At the HSE level, Mn3Na2Cl8 (R-3m, rhombohedral) shows a mean atomic volume of 24.5 Å³ per atom. When it is measured, the volume is 24.19 Å³/atom (diffraction).
According to GGA-PBE, NiBe2 (Fddd) has a mean atomic volume of 8.7 Å³ per atom.
At the r²SCAN level, Rh2YGe2 (I4/mmm, tetragonal) shows a mean atomic volume of 17.4 Å³ per atom. When it is measured, the volume is 17.18 Å³/atom (diffraction).
According to r²SCAN, Fe4BP (Pmc2_1, orthorhombic) has a mean atomic volume of 10.2 Å³ per atom.
At the r²SCAN level, KHSO4 (potassium hydrogen sulfate) (P2_12_12_1, orthorhombic) shows a mean atomic volume of 13.6 Å³ per atom. As measured, KHSO4 (Pbca) has a volume of 13.96 Å³/atom (294 K, diffraction).
At the r²SCAN level, Ce3NiSb6 (C2/m) shows a mean atomic volume of 27.4 Å³ per atom.
At the r²SCAN level, KMnO4 (potassium manganate(VII)) (Pnma, orthorhombic) shows a mean atomic volume of 15.4 Å³ per atom. Measurements on it find a volume of 16.20 Å³/atom (diffraction).
According to r²SCAN, ThPbRbF7 (P2_1/m, monoclinic) has a mean atomic volume of 17.5 Å³ per atom.
According to r²SCAN, Ca3Zn4Si2 (C2) (no spin) has a mean atomic volume of 19.9 Å³ per atom.
According to GGA-PBE, KSnAs (P63mc) has a mean atomic volume of 32.7 Å³ per atom. Experiment gives it a volume of 31.13 Å³/atom (diffraction).
At the r2SCAN+U+rVV10 level, BaFeAlO4 (P63) shows a mean atomic volume of 15.5 Å³ per atom.
At the r2SCAN+rVV10 level, Ag2RbBr3 (Cmc2_1, orthorhombic) shows a mean atomic volume of 30.4 Å³ per atom.
At the r²SCAN level, Mn3Ti2Ge3O (P6_3/mcm, hexagonal) shows a mean atomic volume of 14.4 Å³ per atom.
At the r2SCAN+rVV10 level, GdWO4Cl (C2/m) shows a mean atomic volume of 17.7 Å³ per atom.
At the r2SCAN+rVV10 level, NaPt3Tl2 (P63/mmc) shows a mean atomic volume of 21.1 Å³ per atom.
At the GGA-PBE level, BeTaB (P-62m, hexagonal) shows a mean atomic volume of 10.3 Å³ per atom.
At the r2SCAN+U level, Mn7S2Cl10 (C2/m) shows a mean atomic volume of 23.0 Å³ per atom.
At the GGA-PBE level, GdSi2 (P6/mmm) shows a mean atomic volume of 19.4 Å³ per atom.
At the HSE level, MgLi2Ge (Fm-3m, cubic) shows a mean atomic volume of 15.6 Å³ per atom.
According to r²SCAN, Al2Si3O8F2 (Cm) has a mean atomic volume of 12.8 Å³ per atom.
According to HSEsol, PdKRbI6 (I-4, tetragonal) has a mean atomic volume of 37.2 Å³ per atom.
According to r²SCAN, CsEuTa2O7 (P4/mmm) has a mean atomic volume of 15.5 Å³ per atom.
According to r²SCAN, Ir3EuP (P4/nmm, tetragonal) has a mean atomic volume of 17.0 Å³ per atom.
According to r²SCAN, Na2YbCdSb2 (Pmc21) has a mean atomic volume of 27.5 Å³ per atom.